Calculated properties

Compound	Symmetry	Case	Theory	Mean atomic volume [Å³ per atom]	observed
Sc-Pt-Zn compound Sc<sub>3</sub>PtZn<sub>2</sub>	P-3m1	-	PBEsol	17.6	-
K<sub>5</sub>PtAgO<sub>2</sub> (potassium platinum silver oxide)	P4/mmm	-	GAM	31.1	-
Pt4Ag3Sn	I4/mmm	-	PBEsol	16.1	-
CuW8	I4/mmm	-	r²SCAN	15.6	-
Ce<sub>2</sub>HfO<sub>6</sub> (cerium hafnium oxide)	P-3m1	-2% uniaxial strain parallel to [0001]	PBEsol	12.3	-
Ni-Cu compound NiCu<sub>4</sub>	P4<sub>2</sub>/m	4 GPa	MACE-MPA-0 (machine-learned potential)	11.5	-
GaInAs2	Pmc21	-	HSE06	25.6	-
C<sub>6</sub>H<sub>2</sub>Br<sub>2</sub>N<sub>2</sub>O	P2<sub>1</sub>2<sub>1</sub>2<sub>1</sub>	1 GPa	r2SCAN+D3(BJ)-ATM	13.2	C6H2Br2N2O (P212121) at ambient pressure: volume 13.87 Å³/atom (200 K, diffraction)
ZrTa<sub>3</sub>Pt<sub>2</sub>Ge<sub>4</sub> (zirconium tantalum platinum germanide)	P1	ordered P1 structure with 44% unlike-atom pairs	PET-OMAD-S (machine-learned potential)	16.5	-
TaPtTe5	Cmcm	-1.5% biaxial strain in the (010) plane	rev-vdW-DF2	27.5	-
PbSiGe2	Pmm2	-1.5% biaxial strain in the (001) plane	PET-OMat-S (machine-learned potential)	26.9	-
HfSnPtTe6	P3m1	at 4.5 GPa	r2SCAN+D3(BJ)	26.6	-
Pd<sub>8</sub>SbP<sub>2</sub>	C2/m	ε<sub>biax</sub> = -1.5% in the (100) plane	PBEsol	14.8	-
PtIrNi	P3m1	-	SevenNet-0 (machine-learned potential)	13.9	-
OsGaO<sub>4</sub> (osmium gallium oxide)	P2<sub>1</sub>/c	ε<sub>biax</sub> = +0.5% in the (100) plane	PET-MAD-S 1.6 (machine-learned potential)	10.5	-
La-Zn-Al compound La<sub>2</sub>Zn<sub>5</sub>Al<sub>3</sub>	P-4m2	3 GPa	MACE-MPA-0 (machine-learned potential)	19.6	-